We ran GGA-PBEsol on SrTeF6 [No. 12] and found that its static ε_r is 6.2.

When GaHf2Sb3 [No. 115] (at 3 GPa) is calculated with LDA, the N(E) within ~0.2 eV of E_F is 0.374 states/eV per atom.

When Li2PbS3 [Imm2] is calculated with LDA, the E_form is -0.83 eV/atom.

We ran r²SCAN on MoMgSe4 [No. 13] and found that its calculated density is 5.112 g cm⁻³, its mean nearest-neighbour (NN) spacing is 2.457 Å, its unit-cell parameter a is 5.882 Å, its cell length b is 7.655 Å, its unit-cell edge length c is 6.293 Å and its ∠(a, c) of the conventional cell is 90.13 degrees.

We ran SevenNet-0 (machine-learned potential) on Mg2La3In [P4/mmm] and found that its E_form is -0.27 eV/atom.

When GaAl2N3 [Imm2] is calculated with GLLB-SC, the theoretical direct band gap is 5.148 eV. When GaAl2N3 (alloy, P63mc) is measured, the band gap is 4.87 eV (film, optical transmittance and reflectance).

When NbGa [Cmmm] is calculated with PBEsol+DMFT, the maximum PM-phase persistent d-shell moment is 0.109 Bohr magnetons, the maximum short-time (τ = 0) d-shell moment is 1.709 Bohr magnetons and the mass enhancement m*/m is 1.099.

We ran GGA-PBEsol on Hg4Zn2Se5Te [No. 156] (+1% (10-10) biaxial strain) and found that its volume per atom is 27.8 Å³ per atom.

When Na2CaSiSTe3 [No. 8] is calculated with evGW@r²SCAN, the theoretical direct band gap is 2.768 eV.

When baddeleyite-type titania [No. 14] ((001) in-plane biaxial strain of +3%, no out-of-plane cell relaxation) is calculated with HSE, the theoretical direct band gap is 4.066 eV, the energy relative to the unstrained structure is 20.63 meV/atom and the ⟨σ_∥⟩ (tension positive) is 9.261 GPa. Experimentally, unstrained TiO2 (anatase, I41/amd) has a smallest direct gap of 3.5 eV.

We ran r²SCAN on NaLa2TaO6 [P21/c] (+1% uniaxial strain along [100]) (remark: without LO-TO splitting) and found that its ω_max(Γ) is 736 1/cm.

We ran SevenNet-l3i5 (machine-learned potential) on Ta2Nb2Pt [Cm] (+3.6% uniaxial strain along [010]) (remark: without LO-TO splitting) and found that its ω_max(Γ) is 177 1/cm.